{"formula": "MoSe2 (molybdenum selenide)", "case": "2D form, using the MoS2 cell parameters", "xc": "DFT-PBEsol", "average electron effective mass [mₑ]": 0.53}
{"formula": "MoTiSi2", "sg": "R-3m", "xc": "DFT-PBEsol", "average volume per atom [Å³ per atom]": 16}
{"formula": "Ta2O5 (tantalum oxide)", "sg": "Cmmm, #65", "case": "biaxially strained by +2% in the (100) plane", "xc": "DFT-PBEsol", "lattice parameter a [Å]": 3.796, "b-axis length [Å]": 13.27, "cell length c [Å]": 3.945, "mass density [g/cm3]": 7.382, "mean nearest-neighbour (NN) spacing [Å]": 1.951, "shortest Ta–X distance (X in the first shell) [Å]": 1.917, "observed": "unstrained Ta2O5 (phase not stated): density = 8.2 g/cm³ (given as specific gravity)"}
{"formula": "ordered HgSe0.2Te0.8", "sg": "R3m, #160", "xc": "r²SCAN+rVV10", "remark": "doubtful: it includes the strain energy of another functional's geometry", "E_f [eV/atom]": -0.2}
{"formula": "Hf3TiS8", "case": "sheet, -1% biaxial strain in its plane", "xc": "DFT-r2SCAN", "theoretical direct gap Eg,dir [eV]": 0.878}
{"formula": "ordered W0.25Mo0.75S0.75Te1.25", "sg": "Pm, #6", "case": "external pressure of 4 GPa", "xc": "GW (G0W0@PBE)", "theoretical direct gap Eg,dir [eV]": 1.165}
{"formula": "Cu6GaPb intermetallic", "sg": "Pmm2, #25", "case": "under uniaxial strain of -1% in the [100] direction", "xc": "DFT-PBEsol", "density of electronic states g(E) within roughly 0.2 eV on either side of the Fermi level [states/eV per atom]": 0.291, "ΔE vs. the undeformed cell [meV atom⁻¹]": 0.394, "uniaxial stress σ (positive in tension) [GPa]": -0.996}
{"formula": "ordered Hf0.25Zr0.75C", "sg": "Pm-3m, #221", "case": "under uniaxial strain of +1% in the [111] direction", "xc": "DFT-PBEsol", "theoretical bandgap [eV]": 0.0}
{"formula": "MoSeS", "sg": "P-6m2, #187", "case": "(0001)-plane biaxial strain: +1.5%, cell clamped out of plane", "xc": "PBE+D3(BJ)", "mean nearest-neighbour (NN) spacing [Å]": 2.465, "shortest Se–X distance (X in the first shell) [Å]": 2.525, "maximum first-shell bond length around selenium [Å]": 2.533}
{"formula": "zinc blende GaN", "case": "biaxially strained by -2.4% in the (001) plane", "xc": "DFT (LDA)", "average volume per atom [Å³ per atom]": 11, "observed": "unstrained GaN (P63mc): volume = 11.52 Å³/atom (diffraction)"}
{"formula": "NiWNb2Mo4 intermetallic", "sg": "P4/mmm, #123", "case": "(001)-plane biaxial strain: +1.5%, cell clamped out of plane", "xc": "DFT-PBE", "D(EF) [states/eV per atom]": 1.302, "mean in-plane stress σ∥ (positive = tensile) [GPa]": 7.182}
{"formula": "ordered W0.5Mo0.5S0.75Se1.25", "sg": "Pm, #6", "case": "biaxially strained by +2.4% in the (001) plane", "xc": "DFT (LDA)", "theoretical bandgap [eV]": 0.6}
{"formula": "BaZrO2Cl2", "sg": "P4mm, #99", "case": "external pressure of 16 GPa", "xc": "DFT-PBEsol", "remark": "doubtful", "harmonic average of the effective mass of holes over crystal directions [mₑ]": 1.439}
{"formula": "Sn2Pt2S7Se", "sg": "Cm", "case": "-3% uniaxial strain along [100]", "xc": "r²SCAN+rVV10", "average electron effective mass [mₑ]": 0.48}
{"formula": "GaAlO3", "sg": "Cm", "case": "+2% biaxial strain in the (100) plane", "xc": "SevenNet-l3i5 (machine-learned potential)", "average volume per atom [Å³ per atom]": 10}
{"formula": "high quartz (SiO2)", "case": "biaxially strained by -2.4% in the (0001) plane", "xc": "PET-OMAD-S (machine-learned potential)", "ΔE vs. the undeformed cell [meV atom⁻¹]": 6.716, "mean in-plane stress σ∥ (positive = tensile) [GPa]": -3.220}
{"formula": "wurtzite ZnO", "sg": "P63mc", "case": "at 2 GPa", "xc": "DFT-PBEsol", "average volume per atom [Å³ per atom]": 12, "observed": "ZnO (P63mc) at ambient pressure: volume = 11.90 Å³/atom (293 K, diffraction)"}
{"formula": "SbOBr", "sg": "Pnma, #62", "xc": "PBE+D3(BJ)", "mass density [g/cm3]": 5.747, "mean nearest-neighbour (NN) spacing [Å]": 2.338, "lattice parameter a [Å]": 7.039, "b-axis length [Å]": 3.855, "cell length c [Å]": 9.271, "average of the 3 shortest interatomic distances from the O site [Å]": 2.144}
{"formula": "ordered In0.5Ga0.5P", "sg": "P3m1, #156", "xc": "PBE+D3", "remark": "doubtful: it includes the strain energy of another functional's geometry", "E_f [eV/atom]": -0.3}
{"formula": "W2MoGe2Si4", "sg": "Cm, #8", "xc": "DFT-PBE", "average volume per atom [Å³ per atom]": 14}
{"formula": "Mg3CdZn2S6 (magnesium cadmium zinc sulfide)", "sg": "Pm, #6", "xc": "DFT-PBE", "average volume per atom [Å³ per atom]": 23}
{"formula": "SnSi5Ge6", "sg": "Pm", "case": "-0.8% uniaxial strain along [100]", "xc": "GLLB-SC", "harmonic average of the effective mass of holes over crystal directions [mₑ]": 0.149}
{"formula": "Ca3AsPO8", "sg": "R3m", "case": "+2% uniaxial strain along [11-20]", "xc": "HSE06@PBE", "theoretical direct gap Eg,dir [eV]": 6.363}
{"formula": "Pt2Pd2GeSi", "sg": "Cm", "case": "+2.4% uniaxial strain along [010]", "xc": "DFT-PBEsol", "theoretical bandgap [eV]": 0.0}